First-principles data

[GGA-PBEsol] rhombohedral Sn2Pb3Si3 [R3m], (0001) plane strained biaxially by +2%, remaining dimensions unchanged: calculated VBM–CBM gap = 0.0 eV
[HSE06@PBE] ordered Sb2Se1.5Te1.5, 2D sheet, under an in-plane biaxial strain of -1.5%: E_vac − E_CBM = 4.5 eV
[MACE-MPA-0 (machine-learned potential)] rhombohedral ordered RuGe0.25Si0.75 [R3]: Voigt–Reuss–Hill shear modulus = 107.3 GPa, VRH Young's modulus = 266.1 GPa, single-crystal elastic constant C11 = 341.6 GPa, single-crystal elastic constant C12 = 110.5 GPa, single-crystal elastic constant C13 = 73.27 GPa, single-crystal elastic constant C33 = 341.3 GPa
[MACE-MPA-0 (machine-learned potential)] orthorhombic ordered Sn1.5Ge0.5C [C222_1]: Debye temperature from elastic constants = 292.6 K
[GGA-PBE] cubic Ni2Zn3Si [Fd-3m], P = 6 GPa: cell volume per atom = 12 Å³/atom
[PET-OMat-S (machine-learned potential)] trigonal Co2Rh [P-3m1]: Voigt–Reuss–Hill shear modulus = 105.1 GPa, VRH Young's modulus = 266.0 GPa, single-crystal elastic constant C11 = 361.2 GPa, single-crystal elastic constant C12 = 114.9 GPa, single-crystal elastic constant C13 = 93.35 GPa, single-crystal elastic constant C33 = 375.4 GPa
[r²SCAN] monoclinic In2GaAlP2As2 [Pm], Pm chemical order, 46% hetero-pairs (remark: doubtful: it includes the strain energy of another functional's geometry): total energy minus that of the Pm configuration in which 62% of pairs are unlike = 20.82 meV per atom
[EAM (force field)] cubic Ni7Au [Fm-3m], applied [110]–[001] shear of +3%: strain energy Es = 3.282 meV per atom, shear stress τ = 3.002 GPa
[PET-OMAD-S (machine-learned potential)] trigonal ordered CdSe0.25Te0.75 [P3m1], -2% (0001) biaxial strain: strain energy Es = 6.045 meV per atom, average in-plane normal stress (+ tensile, − compressive) = -1.508 GPa
[GGA-PBE] trigonal MnCo2 [P-3m1]: D(E) averaged from about 0.2 eV below to about 0.2 eV above EF = 1.543 states/eV per atom, mean magnitude of the group velocity on the Fermi surface = 2.878 10⁵ m/s
[r²SCAN] monoclinic ordered GaP0.25As0.75 [Pc], +3% (010) biaxial strain: orientationally averaged effective hole mass (harmonic average) = 0.121 m_e
[r²SCAN] TiPt2S2Se4, 2D sheet, +2% uniaxial strain along the shortest lattice vector (remark: doubtful): E_vac − E_VBM = 5.9 eV
[r²SCAN] eta2-AlCu, +1% (001) biaxial strain: longest Al bond length in the first coordination shell = 3.066 Å, lattice strain Δd/d0 of the (001) planes = -0.691 %
[r²SCAN+D3(BJ)] monoclinic ZrPtSe4 [P2/m], P = 1.5 GPa: lattice parameter along the a axis = 5.907 Å, lattice parameter b = 3.743 Å, unit-cell parameter c = 6.097 Å, density = 7.424 g/cm3, average nearest-neighbor distance ⟨dNN⟩ = 2.567 Å, d_min(Se–first shell) = 2.535 Å
[bond-order (force field)] rhombohedral ordered Cd0.5Zn0.5Te [R3m]: cell volume per atom = 31 Å³/atom
[GGA-PBE] BiSbSe3, sheet, +2% biaxial strain in its plane: E_vac − E_CBM = 5.3 eV
[WC] cubic boron nitride, P = 3 GPa: orientationally averaged effective hole mass (harmonic average) = 0.522 m_e
[GGA-PBEsol] trigonal Hf3TiNb2N6 [P-3m1]: cell volume per atom = 11 Å³/atom
[PET-OMAD-S (machine-learned potential)] trigonal HfZr2N3 [P-3m1]: lowest zone-center optical phonon frequency (negative if imaginary) = 122.7 1/cm
[GGA-PBEsol] trigonal CoPd3Cu2Sn6 [P-3m1], keeping the CoAu3Cu2Sn6 lattice: D(E) averaged from about 0.4 eV below to about 0.4 eV above EF = 0.546 states/eV per atom
[r²SCAN] zinc-blende cadmium(II) telluride [F-43m], uniaxial strain ∥ [001]: +1%: strain energy Es = 0.246 meV per atom, uniaxial tensile stress (negative in compression) = 0.241 GPa
[GGA-PBE] cubic perovskite lead titanium oxide, optimization started from an orthorhombic Pmmm cell: formation enthalpy = -2.3 eV per atom [measured: PbTiO3 (macedonite, P4mm): formation enthalpy -1198.7 kJ/mol (298.15 K)]
[GGA-PBE] hexagonal BeDy3CrS7 [P6_3]: cell volume per atom = 20 Å³/atom
[GGA-PBEsol] tetragonal Ba3ZrTi2O9 [P4/mmm], -1% (001) biaxial strain: calculated VBM–CBM gap = 1.8 eV
[HSE06] TiSSe, 2D sheet (remark: doubtful: this k-mesh is coarse for a metal): WF = 5.2 eV
[GGA-PBE] rhombohedral AuYTe2 [R3m]: formation enthalpy = -0.7 eV per atom
[PBE+D3] alpha-quartz silicon dioxide, uniaxial strain ∥ [0001]: -1.2%: cell volume per atom = 12 Å³/atom [measured: unstrained SiO2 (P3221): volume 12.55 Å³/atom (diffraction)]
[MACE-MPA-0 (machine-learned potential)] orthorhombic In2Ga2SeTe3 [Fmm2], +3% (100) biaxial strain: strain energy Es = 4.796 meV per atom, average in-plane normal stress (+ tensile, − compressive) = 0.754 GPa
[LDA] orthorhombic TiW [Cmmm]: D(E) averaged from about 0.2 eV below to about 0.2 eV above EF = 1.299 states/eV per atom, mean magnitude of the group velocity on the Fermi surface = 4.340 10⁵ m/s
[GW (G₀W₀@PBE)] CuPt-ordered Ga0.5Al0.5As, uniaxial strain ∥ [0001]: -4.5%: calculated VBM–CBM gap = 1.2 eV
[MACE-MPA-0 (machine-learned potential)] TiVO4 [Cm], +3% uniaxial strain along [010], other dimensions held: strain energy Es = 7.529 meV per atom, uniaxial tensile stress (negative in compression) = 6.399 GPa
[r²SCAN] orthorhombic Ba3SnTi2O9 [Cmmm] (remark: doubtful): orientationally averaged effective hole mass (harmonic average) = 1.292 m_e